Computed values

Calculations on Sb2AsSe2 in C2/m with DFT-HSE06 yield a calculated electronic band gap of 0.3 eV.
With DFT-HSE06, we obtain for Al2SiO5 in I4_1/amd a calculated electronic band gap of 7.5 eV. Measurements on Al2SiO5 (Pnma) find a band gap of 9.1 eV (single crystal, XPS valence edge plus core-level electron energy loss onset).
Calculations on rock-salt yttrium(II) oxide with DFT-r2SCAN yield a calculated electronic band gap of 0.0 eV.
Calculations on Ba3Nb6Si4O26 in P-62m with DFT-HSE06 yield a calculated electronic band gap of 3.9 eV.
With r²SCAN+rVV10, we obtain for La5RhIn2 in Pbam a calculated electronic band gap of 0.0 eV.
Calculations on DyWB4 in Pbam with DFT-HSE06 (remark: 4f levels left out) yield a calculated electronic band gap of 0.4 eV.
With DD-RSH-CAM with spin-orbit coupling, we obtain for beta-cadmium(II) oxalate a calculated electronic band gap of 7.5 eV.
With DFT-HSE06, we obtain for Sr2BiVO6 in Cmc2_1 a calculated electronic band gap of 4.2 eV.
With DD-r²SCANH with spin-orbit coupling, we obtain for InAsO3 in R3m a calculated electronic band gap of 5.7 eV.
Calculations on CaCu2O4 in I4_1/a with DFT-HSE06 yield a calculated electronic band gap of 2.3 eV.
With DFT-r2SCAN, we obtain for Be2SiO4 in R-3 a calculated electronic band gap of 6.7 eV. Experimentally, it has a band gap of 8.5 eV (single crystal, 300 K, estimate from VUV reflection and luminescence excitation spectra).
Calculations on stannite Cu2ZnSiTe4 with r²SCANh yield a calculated electronic band gap of 1.1 eV. Experiment gives it a band gap of 1.47 eV (stannite, 300 K, direct).
With PBE0, we obtain for Sr4Hf3TiO12 in P-1 a calculated electronic band gap of 5.1 eV.
Calculations on Tl2PbZrS4 in C2/c with an optimally tuned hybrid with spin-orbit coupling yield a calculated electronic band gap of 1.4 eV.
Calculations on HfVF6 in Fm-3m with DFT-HSE06 yield a calculated electronic band gap of 3.9 eV.
Calculations on BaRh2Si9 in C2/c with HSEsol yield a calculated electronic band gap of 0.3 eV.
With DFT-HSE06, we obtain for SiBrCl2 in C2/m a calculated electronic band gap of 5.9 eV.
Calculations on Pr3O4Br in Cmcm with DFT-HSE06 (remark: 4f levels left out) yield a calculated electronic band gap of 5.2 eV.
Calculations on alpha-quartz SiO2 in P3221 with DFT-r2SCAN yield a calculated electronic band gap of 6.6 eV. When it is measured, the band gap is 9.0 eV (quartz, approximate).
Calculations on strontium magnesium tetrafluoride in Cmc2_1 with r²SCAN+rVV10 yield a calculated electronic band gap of 7.7 eV.
With DFT-r2SCAN, we obtain for FeSn4 in P4/mmm (no spin) a calculated electronic band gap of 0.0 eV.
With r²SCAN+rVV10, we obtain for CuInTeS in I212121 a calculated electronic band gap of 0.2 eV.
Calculations on Ba2Hf7O16 in R-3 with DFT-r2SCAN yield a calculated electronic band gap of 4.6 eV.
With DFT-HSE06, we obtain for Gd2Ni2O5 in C2/c a calculated electronic band gap of 3.6 eV.
With r²SCAN+U, we obtain for Mn2CrSbO6 in R3 a calculated electronic band gap of 2.2 eV.
Calculations on Cu3NbTe3S in R3m with DFT-HSE06 yield a calculated electronic band gap of 1.5 eV.
Calculations on In2MoO6 in P4_2/mnm with r²SCANh yield a calculated electronic band gap of 2.2 eV.
With DFT-HSE06, we obtain for rock-salt KCl in Fm-3m a calculated electronic band gap of 6.6 eV. Experiment gives it a band gap of 8.5 eV (rock-salt, approximate).
With DFT-HSE06, we obtain for SrSn4O9 in P321 a calculated electronic band gap of 3.6 eV.
Calculations on Li2SnN2 in P-3m1 with DFT-HSE06 yield a calculated electronic band gap of 3.3 eV.
With DFT-HSE06, we obtain for antimony(III) fluoride in Ama2 a calculated electronic band gap of 5.8 eV. Experiment gives it an optical gap of 4.3 eV (UV-vis-NIR absorption edge).
With HSE06 with spin-orbit coupling, we obtain for calcium metagermanate in Pbca a calculated electronic band gap of 5.1 eV.